First-principles data

## ferroelectric sodium nitrite
r2SCAN results
lattice constant b: 5.384 Å
lattice constant c: 5.496 Å
density: 2.240 g/cm³
mean distance to the nearest neighbour: 1.556 Å
longest distance from Na to its first shell of neighbours: 2.548 Å
experimental value: a = 3.518, b = 5.382, c = 5.535 Å (120 K, on the paper's own axes), density = 2.17 g/cm³ (293 K, from specific gravity)

## gallium-I, external pressure of 20 GPa
PBEsol results
remark: doubtful
lattice constant b: 7.179 Å
experimental value: Ga (Cmce): a = 4.521, b = 7.662, c = 4.527 Å (293 K, on the paper's own axes)